Calculated properties

* ZrSnS3Te [P21], 4 + 4 superlattice: DFT-PBEsol formation energy -0.61 eV/atom
* InGaNAs [Pmm2]: PBE+D3(BJ) density of states within about 0.4 eV of the Fermi level 0.214 states/eV per atom
* ZnAlPS [R3m]: SCAN theoretical band gap 2.53 eV
* marcasite-type osmium diphosphide: DFT-PBEsol lattice constant a 5.099 Å, lattice constant b 5.895 Å, lattice constant c 2.914 Å, density 9.563 g/cm³, mean distance to the nearest neighbour 2.275 Å, mean distance from P to its 4 nearest neighbours 2.336 Å; vs measured: a = 5.101, b = 5.902, c = 2.918 Å (diffraction, on the paper's own axes), density 9.531 g/cm³ (loellingite, 298 K)
* Si4C2SnGe [Pm], m/n superlattice, m = 3, n = 3: DFT-PBE volume 17.0 Å³/atom
* Cd3ZnS2Se2 [Pm]: DFT-HSE06 theoretical band gap 1.62 eV
* ScTaAlAs [Pm]: optB86b-vdW density of states within about 0.4 eV of the Fermi level 0.364 states/eV per atom
* Cd4AsPCl2 [Pm], 2 + 2 superlattice: DFT-PBEsol density 4.646 g/cm³, mean distance to the nearest neighbour 2.554 Å, lattice constant a 6.804 Å, lattice constant b 4.331 Å, lattice constant c 15.20 Å, β of the conventional cell 90.06 °
* Rh2SiGe [Pmc21], m/n superlattice, m = 1, n = 1: DFT-r2SCAN volume 14.3 Å³/atom
* ScGaIn2O6 [P-3m1], m/n superlattice, m = 2, n = 2: DFT-PBEsol mean electron effective mass 0.26 m_e
* Ir2Cu3Ni3 [P2/c], m/n superlattice, m = 2, n = 2: PET-OMat-S (machine-learned potential) formation energy 0.08 eV/atom
* HgZnS2 [P3m1]: revTPSS hole mass (harmonic mean over directions) 0.242 m_e
* MoSeTe, sheet, two layers, parallel, Te over a hollow: DFT-HSE06 (remark: doubtful) ionization energy 5.89 eV
* indium(II) telluride, free-standing 2D crystal, parallel-stacked bilayer with Te in the hollow position: PBE+D3(BJ) binding energy of the two layers 0.304 J/m²
* carbon, free-standing 2D crystal, two monolayers in the same orientation, carbon above carbon: rVV10 (remark: doubtful) work function 4.32 eV
* Cd2Zn2SeTe3 [Pmm2]: GLLB-SC hole mass (harmonic mean over directions) 0.199 m_e